DFT results

strontium indium tin germanide Sr3In2SnGe (space group Imm2), using the Sr3Al2SnGe cell parameters / r2SCAN (remark: without LO-TO splitting) / top zone-centre optical mode: 221 cm-1
tantalum phosphide TaP (space group I41md), uniaxial strain ∥ [110]: -2.4% / r2SCAN (remark: without LO-TO splitting) / top zone-centre optical mode: 415 cm-1; vs experiment: unstrained TaP (I41md): highest zone-centre phonon = 411 cm⁻¹ (single crystal, Raman at room temperature)
GeInSbSe (space group P3m1), on the lattice of GeGaSbSe / r2SCAN+D3(BJ) (remark: without LO-TO splitting) / top zone-centre optical mode: 278 cm-1
magnesium calcium oxide MgCa3O4 (space group P-43m) / r2SCAN (remark: without LO-TO splitting) / top zone-centre optical mode: 477 cm-1
NO2 (space group P-1), at 8 GPa / HSE06+D3 (remark: without LO-TO splitting) / top zone-centre optical mode: 1925 cm-1; vs experiment: NO2 (Im-3) at ambient pressure: highest zone-centre phonon = 1724 cm⁻¹ (Raman)
MgBiO3 (space group R-3), +2% biaxial strain in the (10-10) plane, other dimensions held / r2SCAN (remark: without LO-TO splitting) / top zone-centre optical mode: 541 cm-1
In2Al2SbAs3 (space group P-4m2), uniaxial strain ∥ [001]: -1.5% / PBEsol (remark: without LO-TO splitting) / top zone-centre optical mode: 342 cm-1
Ir2CuTa (space group Fm-3m) / HSE06 (remark: without LO-TO splitting) / top zone-centre optical mode: 202 cm-1
Ba3Mg3AsN2H3 (space group R3) / r2SCAN (remark: without LO-TO splitting) / top zone-centre optical mode: 1192 cm-1
cadmium mercury zinc selenide CdHgZn2Se4 (space group P3m1) / HSE06 (remark: without LO-TO splitting) / top zone-centre optical mode: 224 cm-1
sodium thorium arsenide Na2ThAs2 (space group P-3m1), (11-20) in-plane biaxial strain of +1.2% / HSE06 (remark: without LO-TO splitting) / top zone-centre optical mode: 194 cm-1
NaInSeTe (space group R3m) / PBEsol (remark: without LO-TO splitting) / top zone-centre optical mode: 254 cm-1
RbBrF2 (space group R-3m), (0001) biaxial strain, ε∥ = -2.25%, ε⊥ = 0 / SevenNet-l3i5 (machine-learned potential) (remark: doubtful: it relaxed to a cell whose proportions differ from the given one's by over 8%; without LO-TO splitting) / top zone-centre optical mode: 376 cm-1
zirconium niobium arsenide ZrNbAs (space group I4/mmm), (001) in-plane biaxial strain of -1.6% / PET-OMAD-S (machine-learned potential) (remark: without LO-TO splitting) / top zone-centre optical mode: 271 cm-1
Cd3STe2 (space group Imm2), (001) in-plane biaxial strain of -3% / PBEsol+D4+SOC (remark: without LO-TO splitting) / top zone-centre optical mode: 276 cm-1
Sc2AsSe (space group R-3m) / MACE-MPA-0 (machine-learned potential) (remark: without LO-TO splitting) / top zone-centre optical mode: 211 cm-1
Y2AsO2 (space group I4/mmm) / MACE-MPA-0 (machine-learned potential) (remark: without LO-TO splitting) / top zone-centre optical mode: 523 cm-1
Mo3Rh intermetallic (space group Pm-3n) / PBEsol (remark: without LO-TO splitting) / top zone-centre optical mode: 280 cm-1
InGaS3 (space group Cmc21), -0.75% biaxial strain in the (010) plane / rVV10 (remark: without LO-TO splitting) / top zone-centre optical mode: 366 cm-1
Hg3SnSeTe3 (space group P4/mmm), on the lattice of Pb3SnSeTe3 / PBEsol (remark: without LO-TO splitting) / top zone-centre optical mode: 108 cm-1
Ta7Cr intermetallic (space group Cmmm) / PBEsol (remark: without LO-TO splitting) / top zone-centre optical mode: 210 cm-1
W (space group Pm-3n), (001) in-plane biaxial strain of -1.5% / r2SCAN (remark: without LO-TO splitting) / top zone-centre optical mode: 268 cm-1
magnesium mercury sulfide MgHgS2 (space group R-3m) / PBEsol (remark: without LO-TO splitting) / top zone-centre optical mode: 381 cm-1
Hf2RhZn intermetallic (space group Fm-3m) / optPBE-vdW (remark: without LO-TO splitting) / top zone-centre optical mode: 162 cm-1